Calculations on La2TiO4S (P4/nmm) with r2SCANh yield an energy of formation of -3.44 eV/atom.

Calculations on RbAuSe (#63) with DFT-PBE yield an energy of formation of -0.76 eV/atom.

With DFT-r2SCAN, we obtain for cubic BaZrO3 an energy of formation of -3.60 eV/atom. Measurements on it find a formation enthalpy of -1780 kJ/mol (298 K, Barin's thermochemical tables).

Calculations on K2RhO2 (#71) with DFT-r2SCAN yield an energy of formation of -1.15 eV/atom.

Calculations on cubic perovskite BaTiO3 with DFT-HSE06 yield an energy of formation of -3.22 eV/atom. As measured, BaTiO3 (P4mm) has a formation enthalpy of -1653 kJ/mol (298 K).

With DFT-r2SCAN, we obtain for Ba2OS (Pnma) an energy of formation of -2.56 eV/atom.

Calculations on NiFe2Se3 (Pmmn) with DFT-PBEsol yield an energy of formation of -0.31 eV/atom.

With DFT-r2SCAN, we obtain for LuThAu (#62) an energy of formation of -0.54 eV/atom.